Calculated properties

DFT-PBEsol run on ordered ZnSe₀.₅S₀.₅ in P3m1, uniaxial strain ε = -2% along [112̄0] finished: calculated minimum direct band gap = 1.344 eV
HSE06@PBE run on monoclinic Ga₂O₃, (100) in-plane biaxial strain of +3% finished: calculated minimum direct band gap = 3.843 eV [expt.: unstrained Ga2O3 (β, C2/m): smallest direct gap 4.9 eV (ARPES)]
TPSS run on AlN in F-43m finished: calculated minimum direct band gap = 4.106 eV [expt.: AlN (F-43m): smallest direct gap 5.93 eV (film, spectroscopic ellipsometry)]
DFT-PBEsol run on BaLiTeF in P4/nmm, -2.4% biaxial strain in the (110) plane finished: calculated minimum direct band gap = 2.496 eV
WC run on ordered CdS₀.₅Se₀.₅ in P3m1 finished: calculated minimum direct band gap = 0.610 eV
DFT-PBEsol run on Al₃PAsSb in P3m1, (0001) in-plane biaxial strain of -1.5% finished: calculated minimum direct band gap = 0.662 eV
HSE06@PBE run on MgCdGe₂O₆ in R3 finished: calculated minimum direct band gap = 3.954 eV
HSE06+D3(BJ)-ATM run on h-ScN finished: calculated minimum direct band gap = 2.324 eV [expt.: ScN (rock-salt, Fm-3m): smallest direct gap 2.1 eV]